Formula  Space group  Method  Result  experiment
calcium thiogallate  I-4, No. 82  r2SCAN+rVV10  cell volume per atom 23 Å³/atom  CaGa2S4 (P21/c): volume = 22.55 Å³/atom (270 K, diffraction)
cesium zirconate  Cmcm, No. 63  r2SCAN+rVV10  density 5.27 g/cc; formation energy with respect to competing phases -82 meV/atom; E<sub>coh</sub> per atom 5.41 eV atom⁻¹  density = 5.2 g/cm³ (orthorhombic, theoretical (X-ray) density)
AgFeBr<sub>4</sub>  P-42c, No. 112  r2SCAN+U  theoretical smallest valence-to-conduction band separation at the same k-point 1.84 eV  -
GeSi2O6  Fdd2  HSE06 hybrid DFT  theoretical electronic band gap 6.9 eV  -